DFT results

Formula  Space group  Case  Method  Remark  Result  measured
B2 CoFe  -  Co-site Pd, 12.5% Pd  DFT (PBE)  -  lattice constant a 2.870 Å; average bond length at the dopant site (8 nearest neighbors) 2.547 Å; volume change per atom 3.006 %  -
Ge2STe  Cm  (010) surface, 6.0 Å film  HSE06@PBE  -  electron affinity χ 3.98 eV  -
gallium aluminum arsenide Ga4AlAs5  Imm2  -  PET-MAD-S 1.6 (machine-learned potential)  -  formation enthalpy -0.48 eV atom⁻¹  -
lead tin titanium oxide Pb3SnTi2O9  P1  neutral vacant O site (site 2 of 6), 45-atom cell  r2SCAN+rVV10  -  calculated largest spacing between adjacent energy levels near the Fermi level 2.234 eV; calculated energy separation between the highest filled and lowest empty states 2.234 eV  -
GeOs2Ru2Sn3  P1  -  DFT (PBEsol)  -  atomic volume 16.4 A^3/atom  -
Al2As2GaSb  P3m1  (11-20) surface plane, 8.3 Å film  HSE06 hybrid DFT  -  electron affinity χ 3.95 eV  -
dibismuth tritelluride  R-3m  2D slab, 1 layer  DFT (PBE)  -  electron affinity χ 4.30 eV  Bi2Te3 (R-3m): electron affinity 5.2 eV
rutile-type ZrO2  P42/mnm  Bi substituting for Zr, 1 in 8  DFT-LDA  doubtful: it includes the strain energy of another functional's geometry  substitution energy 7.98 eV  -
COY2  R-3m  O-site F, 1 in 7  DFT-LDA  doubtful: the average over energy may be far from the value at the Fermi level itself, and can even change the other way  density of electronic states g(E) within roughly 0.4 eV on either side of the Fermi level 0.112 states/eV per atom  -
Au  Fm-3m  (311) surface, 6.2 Å film  DFT (PBE)  -  density of electronic states g(E) within roughly 0.2 eV on either side of the Fermi level 0.315 states/eV per atom  -
MgZnF4  I41md  -  DFT (PBEsol)  -  mixing energy relative to ZnF2 and MgF2 in the P42/mnm structure 1.539 meV/atom  -
GeN8Si3Sn2  Pm  neutral Sn self-interstitial, 28-atom cell, from the pure elements  AM05  doubtful: it includes the strain energy of another functional's geometry  E_form 2.86 eV  -
2H-carborundum  P6_3mc  Si-site In, 1 in 18  DFT (PBEsol)  -  lattice constant a 3.098 Å; cell length c 5.109 Å; average bond length at the dopant site (4 nearest neighbors) 2.132 Å; volume change per atom 2.673 %  -
palladium platinum sulfide PdPtS2  P2/m  (100) surface plane, 15.3 Å film  DFT (PBEsol)  -  electron affinity χ 5.39 eV  -
ruthenium monoaluminide  R-3m  neutral vacant Al site, under +1% of biaxial strain in the (111) plane, 32-atom cell, Ru-rich  DFT (PBEsol)  -  E_form 3.42 eV  -
MgZn2S3  Cc  (010) surface, 5.7 Å film  DFT (PBEsol)  -  ionization potential 5.68 eV  -
gallium aluminum nitride GaAlN2  P3m1  (11-20) surface plane, 6.3 Å film  DFT-LDA  -  ionization potential 6.18 eV  -
MgZn3Si4N8  P1  -  DFT (PBEsol)  -  atomic volume 10.4 A^3/atom  -
CsCaCl3  Cmmm  neutral Li interstitial, under -1.5% of biaxial strain in the (110) plane (on the ordered crystal's own axes), 30-atom cell, from the pure elements  DFT (PBE)  -  E_form 1.91 eV  -
molybdenum tetraboride  Immm  -  revPBE  doubtful: it includes the strain energy of another functional's geometry  formation enthalpy -0.17 eV atom⁻¹  -
M'-type yttrium orthotantalate  -  (010) surface plane, 5.5 Å film  HSE06@PBE  -  electron affinity χ 2.31 eV  -
Na6O2BrCl  Fm-3m  neutral Na vacancy, 40-atom cell, from the pure elements  DFT (PBE)  doubtful: it includes the strain energy of another functional's geometry  E_form 2.68 eV  -
BaAl2  Fd-3m  neutral C interstitial, 24-atom cell, Al-rich  r2SCAN+D3(BJ)  doubtful: it includes the strain energy of another functional's geometry  E_form 0.75 eV  -
graphite (carbon)  P6_3/mmc  -  r2SCAN+rVV10  without LO-TO splitting  top zone-centre optical mode 1607 cm-1  highest zone-centre phonon 1588 cm⁻¹ (hexagonal graphite, infrared spectroscopy)